Na3LiTe2 (P-4m2) | DFT-PBEsol | cell volume per atom: 29.6 Å³ per atom
CdV2Te4 (C2/m, no. 12) | DFT-HSE06 | cell volume per atom: 26.4 Å³ per atom
NbRh (P4/mmm, no. 123), -0.8% biaxial strain in the (100) plane | SCAN | DOS near EF (about ±0.2 eV): 0.760 states/eV per atom | average Fermi velocity: 6.411 10⁵ m/s | elastic strain energy: 3.406 meV per atom | mean biaxial stress (tension positive): -3.940 GPa
Na2LiSbSe4 (I-4) | DFT-r2SCAN (remark: without LO-TO splitting) | top zone-centre optical mode: 374 cm-1
Ca3CdO4 (Cmmm, no. 65) | MACE-MPA-0 (machine-learned potential) | heat of formation: -2.63 eV per atom
BaPdSiGe2 (I4mm, no. 107), +1% biaxial strain in the (100) plane | MACE-MPA-0 (machine-learned potential) | lowest zone-center optical phonon frequency (negative if imaginary): 90.19 cm-1
Zr2Ni2Sn (Cmmm, no. 65), +1.5% biaxial strain in the (010) plane | HISS | cell volume per atom: 17.7 Å³ per atom; vs measured: unstrained Zr2Ni2Sn (P4/mbm): volume 17.05 Å³/atom (diffraction)
cesium hexafluoroaurate(V) (R-3, no. 148) | DFT-PBEsol | cell volume per atom: 18.3 Å³ per atom
Hg2Te2SeS3 (Cm) | DFT (LDA) (remark: doubtful: it includes the strain energy of another functional's geometry) | mixing energy relative to HgTeSe2 and HgTeS2 in the C2/m structure: 5.056 meV per atom
CaY3Pt4Cd2 (C2, no. 5) | DFT-PBEsol | DOS near EF (about ±0.4 eV): 0.551 states/eV per atom | modulus of rigidity (Hill average): 35.72 GPa | Hill Young's modulus EH: 96.33 GPa | maximum zone-centre phonon frequency ω_max of the modelled cell: 225.8 cm-1 | mixing energy relative to Ca2Pt2Cd and Y2Pt2Cd in the Immm structure: -1.080 meV per atom | ν (Hill average): 0.348
GaSe2 (P-1, no. 2) | HSE06+D3(BJ) | cell volume per atom: 24.2 Å³ per atom
AgCNS (Cm, no. 8) | DFT-r2SCAN | cell volume per atom: 22.7 Å³ per atom; vs measured: AgCNS (C2/c): volume 17.71 Å³/atom (diffraction)
KZn4P2As (P4/mmm, no. 123) | DFT-r2SCAN (remark: without LO-TO splitting) | top zone-centre optical mode: 313 cm-1
TiAgCu4 (F-43m, no. 216), +1.5% shear strain between [001] and [110] | DFT-r2SCAN | average distance from each atom to its closest neighbor: 2.534 Å | minimum first-shell coordination distance d_min of Ti: 2.806 Å | longest Ti bond length in the first coordination shell: 2.968 Å
AlB2-type zirconium boride, -0.5% biaxial strain in the (10-10) plane | DFT-PBEsol | DOS near EF (about ±0.2 eV): 0.102 states/eV per atom | elastic strain energy: 0.991 meV per atom | mean biaxial stress (tension positive): -3.185 GPa
CsRb2ReO4 (I-4, no. 82), +2.4% biaxial strain in the (001) plane | DFT-PBEsol | calculated bandgap energy: 1.96 eV
Rb2Zn2OSe2 (C2/m, no. 12), -2% uniaxial strain along [100] | DFT-PBEsol | cell volume per atom: 23.2 Å³ per atom
CaIn2PbBr6 (R3, no. 146) | DFT-r2SCAN | harmonic mean of the directional hole effective masses: 2.510 mₑ
Fe3Al2Sn (P-3m1, no. 164) | r²SCAN+SOC | DOS near EF (about ±0.2 eV): 0.951 states/eV per atom | max. atomic spin moment ms: 1.962 μ_B | max. abs. orbital moment on a single atom: 0.072 μ_B
KGaPo2 (I4/mcm, no. 140) | HISS | calculated bandgap energy: 1.19 eV
w-boron monoarsenide, at 12 GPa | DD-RSH-CAM | calculated minimum direct energy gap: 3.390 eV; vs measured: BAs (F-43m) at ambient pressure: smallest direct gap 4.12 eV (298 K, ellipsometry)
MgHfIrRh (F-43m, no. 216) | DFT-HSE06 | calculated bandgap energy: 0.00 eV
LiSnAs (P3m1) | DFT (LDA) | cell volume per atom: 22.2 Å³ per atom
Au3Pd2 (I4/mmm) | DFT-r2SCAN | cell volume per atom: 16.4 Å³ per atom
AuGeAs2 (C2/m, no. 12), +3% biaxial strain in the (100) plane, other dimensions held | DFT-r2SCAN | average distance from each atom to its closest neighbor: 2.580 Å | minimum first-shell coordination distance d_min of Au: 2.543 Å | longest Au bond length in the first coordination shell: 2.849 Å
CaMnCr4Se8 (F-43m, no. 216), +0.5% uniaxial strain along [111] | DFT-r2SCAN | lowest zone-center optical phonon frequency (negative if imaginary): 81.88 cm-1
Ag4SiGeSe5S (Cm, no. 8) | DFT-r2SCAN | D_calc: 5.444 g/cm³ | average distance from each atom to its closest neighbor: 2.385 Å | lattice constant a: 7.342 Å | unit-cell parameter b: 12.11 Å | lattice parameter c: 7.358 Å | lattice angle β of the conventional cell: 116.6 deg
Cd4Zn2Se5Te (P3m1, no. 156) | Stillinger-Weber (force field) | bulk modulus B: 57 GPa
Sc6InBi2S3 (C2/m, no. 12) | DFT-r2SCAN | D_calc: 5.788 g/cm³ | average distance from each atom to its closest neighbor: 2.686 Å | lattice constant a: 6.451 Å | unit-cell parameter b: 11.17 Å | lattice parameter c: 7.472 Å | lattice angle β of the conventional cell: 106.7 deg
Ta3In (P4/mmm, no. 123) | DFT (LDA) | lowest zone-center optical phonon frequency (negative if imaginary): 110.0 cm-1
RbLiZn3O4 (Cm) | DFT-HSE06 | cell volume per atom: 12.8 Å³ per atom
HgInBr (F-43m) | DFT-PBEsol | modulus of rigidity (Hill average): 1.56 GPa | Hill Young's modulus EH: 4.56 GPa | elastic tensor component C11: 28.40 GPa | elastic tensor component C12: 17.56 GPa | elastic tensor component C44: 0.44 GPa